Computed values

Calculations on interstitial zirconium (Zrᵢ) diffusion in α-quartz germania [P3₁21] (+2 charge state) with r2SCAN (remark: only the highest hops were relaxed with spin polarisation) yield a migration barrier at least along [0 0 1] of 2.10 eV.
Calculations on titanium at an interstitial site (Tiᵢ) in tetragonal zirconium dioxide (in the growth limit that most favours this defect) with r2SCAN with HSE06 band edges (remark: further charges may be stable) yield a formation energy ΔE_f with the Fermi level at the center of the bandgap of -1.31 eV.
With G₀W₀@PBE, we obtain for filled skutterudite CeFe₄P₁₂ [Im3̄] (at the r2SCAN geometry) a calculated minimum direct energy gap of 0.66 eV. In the lab, CeFe4P12 (Im-3) shows a band gap of 0.15 eV (optical spectroscopy).
Calculations on Gd2Mn3Sb4S12 [P-1] with r2SCAN + SOC yield a Gd orbital moment for magnetization along [0.03 0.32 1] of 0.016 Bohr magnetons and a Gd orbital moment for magnetization along [0.11 1 −0.16] of 0.019 Bohr magnetons.
Calculations on p-type carriers in Al3 C3 Y1 [P6₃/mmc] with HSE06 + SOC yield a S at carrier concentration 1e+21 cm⁻³ and T = 300 K of 34 μV K⁻¹.
With r2SCAN+rVV10, we obtain for a trigonal Te(101̄0)/SiO₂(100) (I4̄2d) junction a work of separation (WoS) of 0.15 J/m2, a shortest nearest-neighbour distance across the interface of 3.18 Å and an interface dipole of 0.02 eV.
With r2SCAN+rVV10 with HSE06 band edges, we obtain for the tetragonal AlGaAs₂(001) [zincblende (100)]/orthorhombic SrBi₂Ta₂O₉(100) interface (remark: this method missed its lab check) a ΔE_v (film relative to the substrate) of 2.87 eV and a ΔE_c (film relative to the substrate) of 0.87 eV.
With r2SCAN+rVV10, we obtain for the 193Ir Mössbauer parameters of As1 Ir1 Te4 [P2/m] an Ir quadrupole splitting of 0.89 mm/s, an EFG tensor eigenvalue V_zz for Ir of 5.13 ×10²¹ V/m² and an asymmetry parameter η of the Ir EFG tensor of 0.91.
Calculations on holes in Ru4Al3B2 [P4/mmm] with HSE06 + SOC yield a peak relaxation-time-normalized power factor at 600 K of 0.073 ×10¹⁰ W/(m K² s) and a peak relaxation-time-normalized power factor at 900 K of 0.34 ×10¹⁰ W/(m K² s).
With r2SCAN with HSE06's shift, we obtain for a-Ge₀.₄₉As₀.₁₁Te₀.₄ (remark: a learned potential made the glass; this method failed a lab check: Tauc gap, between like materials) a calculated band gap energy by the Tauc method of 0.344 eV.
With r2SCAN with HSE06 band edges, we obtain for K on Ba's site in BaCa(CO3)2 [P321] (in the growth that favours it most) (remark: further charges may be stable) a formation energy ΔE_f with the Fermi level at the center of the bandgap of -0.61 eV.
With r2SCAN, we obtain for Ca₃Sc₂Ge₃O₁₂ (calcium scandium germanate) [Ia3̄d] (600 K) a lattice thermal conductivity of 3.2 W/(m·K), a κ_ph with boundary scattering for 100 nm grains of 2.6 W/(m·K) and a lattice component of thermal diffusivity of 1.0 mm²/s.